ordered Ta0.5Nb0.5C (space group #187) by PET-OMat-S (machine-learned potential) -> V/N 13 Å³/atom
Li4RuIrO6 (space group #5) by PET-OMat-S+D3(BJ) (machine-learned potential) -> V/N 9 Å³/atom
MnP-type IrSi (space group #62) by MACE-MPA-0 (machine-learned potential) -> V/N 14 Å³/atom; vs observed: volume 13.99 Å³/atom (diffraction)
Cu2SbBr (space group #166) by PET-OMat-S (machine-learned potential) -> V/N 20 Å³/atom
GeSi2N4 (space group #11), -3.6% biaxial strain in the (001) plane by GFN1-xTB (tight binding) -> V/N 11 Å³/atom
InAlO3 (space group #161) by GGA-PBEsol -> V/N 10 Å³/atom
MoP (space group P-6m2) by r²SCAN -> V/N 14 Å³/atom; vs observed: volume 14.35 Å³/atom (diffraction)
PdPt3Si4 (space group #38), -1% uniaxial strain along [010] by MACE-MPA-0 (machine-learned potential) -> V/N 14 Å³/atom
beta′-AgZn (space group #221), +1% biaxial strain in the (001) plane by GGA-PBE -> V/N 16 Å³/atom; vs observed: unstrained AgZn (Pm-3m): volume 15.72 Å³/atom (diffraction)
SnSi3O8 (space group Cmmm) by PET-OMAD-S (machine-learned potential) -> V/N 9 Å³/atom
Mg2CdIn2SiO8 (space group Cm) by rSCAN -> V/N 12 Å³/atom
YScAlN3 (space group I4mm) by GGA-PBE -> V/N 12 Å³/atom
YSc4GaN6 (space group Cm) by r2SCAN+rVV10 -> V/N 12 Å³/atom
Ta3W2C5 (space group R-3m) by MACE-MPA-0 (machine-learned potential) -> V/N 11 Å³/atom
MoSSe (space group #186), +0.8% uniaxial strain along [1-100] by PET-OMat-S+D3(BJ) (machine-learned potential) -> V/N 19 Å³/atom
Ta2VNbO10 (space group #38), at 15 GPa by MACE-MPA-0 (machine-learned potential) -> V/N 14 Å³/atom